Computed values

At the PBE level, orthorhombic ordered Hf0.5Zr0.5GeO4 [Amm2] (on the lattice of HfZrTi2O8) (remark: doubtful) shows a reciprocal of the direction-averaged inverse hole effective mass of 2.161 m_0.
According to HSE06@PBE, monoclinic magnesium indium nitride Mg3In2N4 [C2/c] has a theoretical energy gap of 1.11 eV.
At the PBEsol level, rhombohedral barium hafnium oxide Ba4HfO6 [R-3c] shows an atomic volume of 18.0 Å^3/atom.
In the lab, Bi2Se2Te (R-3m) shows a volume of 29.43 Å³/atom (diffraction). According to rev-vdW-DF2, skippenite (Bi2Se2Te) [R-3m] has an atomic volume of 30.8 Å^3/atom.
According to r2SCAN, orthorhombic scandium barium tantalum oxide ScBa2TaO6 [Amm2] (remark: doubtful) has a reciprocal of the direction-averaged inverse hole effective mass of 1.681 m_0.
In the lab, unstrained CdS (hexagonal, P63mc) shows a band gap of 2.42 eV. At the PBE0@PBE level, wurtzite CdS (+1% uniaxial strain along [11-20]) shows a theoretical Eg^dir of 2.826 eV.
At the PBE level, rhombohedral ordered PbHf0.5Ti0.5O3 [R3m] (remark: doubtful: it includes the strain energy of another functional's geometry) shows an enthalpy of formation of -2.47 eV atom⁻¹.
According to SCAN, tetragonal barium lead titanium oxide BaPbTi2O6 [P4mm] (remark: doubtful: it includes the strain energy of another functional's geometry) has an enthalpy of formation of -3.00 eV atom⁻¹.
According to MACE-MPA-0 (machine-learned potential), orthorhombic intermetallic Ta2W3Re [Cmm2] has a bulk modulus K of 320 GPa.
At the rSCAN level, rhombohedral mercury aluminum oxide HgAlO2 [R-3m] (at 8 GPa) shows a density of states within about 0.2 eV of the Fermi energy of 0.294 states/eV per atom and a mean Fermi velocity ⟨vF⟩ of 4.157 10⁵ m/s.
According to SevenNet-l3i5 (machine-learned potential), rhombohedral ordered InGa0.5Al0.5S3 [R3] has a G_VRH of 24.83 GPa, a modulus of elasticity (Hill average) of 67.60 GPa, a stiffness matrix element C11 of 130.1 GPa, a stiffness matrix element C12 of 72.64 GPa, a stiffness matrix element C13 of 49.66 GPa and a stiffness matrix element C33 of 128.0 GPa.
At the PET-MAD-S 1.6 (machine-learned potential) level, trigonal Lu2Ge2O5 [P-3m1] shows an atomic volume of 15.9 Å^3/atom.
At the PBEsol level, trigonal ordered Cd0.25Zn0.75S [P3m1] (+1.2% uniaxial strain along [1-100]) shows an atomic volume of 20.6 Å^3/atom.
In the lab, ZnGeN2 (Pna21) shows a volume of 11.40 Å³/atom (diffraction). At the LDA level, hexagonal ZnGeN2 [P-6m2] shows an atomic volume of 12.3 Å^3/atom.
According to rev-vdW-DF2, NbReS2Te2 [P-6m2] has an enthalpy of formation of -0.34 eV atom⁻¹.
According to PET-OMat-S (machine-learned potential), monoclinic ordered Co2Hf0.5Zr0.5Si2 [C2/m] (-2.4% biaxial strain in the (001) plane) has an elastic strain energy of 16.41 meV atom⁻¹ and an average of the two in-plane principal stresses (tension taken as positive) of -8.448 GPa.
At the HSE06@PBE level, an isolated sheet of GeO shows a theoretical energy gap of 3.66 eV.
According to PBEsol, orthorhombic Nb6AsP5 [Imm2] (+2.4% uniaxial strain along [010]) has a maximum first-shell bond length around niobium of 2.594 angstrom and an average strain perpendicular to the loading direction of -0.763 %.
At the CHGNet 0.3.0+D3(BJ) (machine-learned potential) level, tetragonal ordered PbZr0.5Ti0.5O3 [P4mm] (-1% uniaxial strain along [001]) shows an elastic strain energy of 0.391 meV atom⁻¹ and a uniaxial tensile stress (negative in compression) of -0.958 GPa.
According to PBE, hcp Mg [P63/mmc] (at 0.5 GPa) has a (V − V0)/V0 of -1.345 %.
According to r2SCAN+D3(BJ), rhombohedral yttrium thallium oxide YTlO3 [R32] has an atomic volume of 14.5 Å^3/atom.
Experiment gives unstrained Co2MnSi (Heusler, Fm-3m) an ordered moment of 3.57 μB (for Mn). At the AM05 level, Heusler Co2MnSi [Fm-3m] (+2.25% shear strain between [110] and [001]) shows a density of states within about 0.2 eV of the Fermi energy of 0.320 states/eV per atom, a mean Fermi velocity ⟨vF⟩ of 4.887 10⁵ m/s, a spin polarization around the Fermi energy of 87.69 %, a highest spin moment of any atom of 2.958 μB, an elastic strain energy of 2.917 meV atom⁻¹ and a shearing stress of 3.797 GPa.
At the rev-vdW-DF2 level, trigonal TiSn2S3Se3 [P3m1] (remark: doubtful) shows a density of states within about 0.2 eV of the Fermi energy of 0.096 states/eV per atom.
At the PBE+D4 level, beta-KP2BiSe6 shows a theoretical Eg^dir of 1.733 eV.